Computed values

Au2SrP4 (space group Fddd), (013) surface, outermost layer P, subsurface P and SrAu2, from the bulk band edges | HSE06 hybrid DFT | ionization potential: 4.4 eV
BaPt2S3 (space group P41212), V on Pt's site | HSE06 hybrid DFT | (+/0) charge transition level above the VBM: 0.46 eV | (+/0) charge transition level below the CBM: 1.61 eV | (0/-) charge transition level above the VBM: 2.05 eV | (0/-) charge transition level below the CBM: 0.02 eV
zircon-type hafnium(IV) silicate, defect pair of an aluminum atom occupying a silicon lattice site and a nitrogen atom occupying an oxygen lattice site | r2SCAN meta-GGA (remark: the host may rearrange around Al_Si–N_O(+2)) | metastable (2+/+) charge transition level above the VBM: 1.96 eV
Sr8Rh5 (space group Pm-3m), (100) surface, ending in half a plane of Rh over 4 Sr | r2SCAN meta-GGA | work function: 3.2 eV
AlYSi (space group Cmcm), (130) surface, outermost layer Si, subsurface Y | r2SCAN meta-GGA | work function: 3.9 eV
LaLuxRh1−xO3 (x = 0.5) (space group Pnma), disordered solid solution | r2SCAN meta-GGA | mean Lu–O NN distance: 2.18 Å | mean Rh–O NN distance: 2.08 Å
Ba5NbTa3O15 (space group P-3m1), random alloy | r2SCAN meta-GGA | average volume per atom: 14 Å³/atom
thortveitite-type dicalcium diarsenate (space group C2/m), (001) surface, outermost layer a half-occupied layer of Ca, subsurface 2 O, from the bulk band edges | HSE06 hybrid DFT | electron affinity: 3.0 eV
beta-Si3N4 (space group P63/m) | r2SCAN meta-GGA | average volume per atom: 10 Å³/atom [experiment: volume = 10.40 Å³/atom (295 K, diffraction)]
RbH2I3O9 (space group P1), (001) surface, ending in O (out of HO2) over H, from the bulk band edges | r2SCAN meta-GGA | ionization potential: 7.3 eV
3R-copper(I) gallium oxide, fluorine atom occupying an oxygen lattice site, under the most favorable growth conditions for the defect | r²SCAN with HSE06 band edges | energy of formation for net charge +1 with the electron chemical potential at the VBM: 0.27 eV | energy of formation for net charge 0 with the electron chemical potential at the VBM: 2.65 eV | energy of formation for net charge -1 with the electron chemical potential at the VBM: 5.66 eV
double perovskite UNiSr2O6, (001) surface, outermost layer Sr2O2, subsurface 2 O, from the bulk band edges | r²SCAN+U | ionization potential: 3.9 eV
BeSiP2 (space group I-42d), P vacancy, in the growth that favours it most | r²SCAN with HSE06 band edges | energy of formation for net charge +1 with the electron chemical potential at the VBM: 1.59 eV | energy of formation for net charge 0 with the electron chemical potential at the VBM: 2.69 eV | energy of formation for net charge -1 with the electron chemical potential at the VBM: 4.50 eV
ZnCd5O6 (space group C2/m), neutral cadmium vacancy, Wyckoff position 2a at (0, 0, 0), Cd-rich limit | r2SCAN meta-GGA | formation energy of the unrelaxed defect: 5.30 eV | change in total magnetization: 0.0 μB
Hg2GeO4 (space group Fddd), (010) surface, outermost layer 2 O, subsurface Hg | r2SCAN meta-GGA | perpendicular relaxation of the outermost oxygen atoms away from the slab's central plane: 0.02 Å
CdZnS2 (space group Pna21), S vacancy, site 4a at 0.1 0.14 0.61 | HSE06 hybrid DFT (remark: further charges may be stable) | (2+/0) charge transition level above the VBM: 1.47 eV | (2+/0) charge transition level below the CBM: 1.21 eV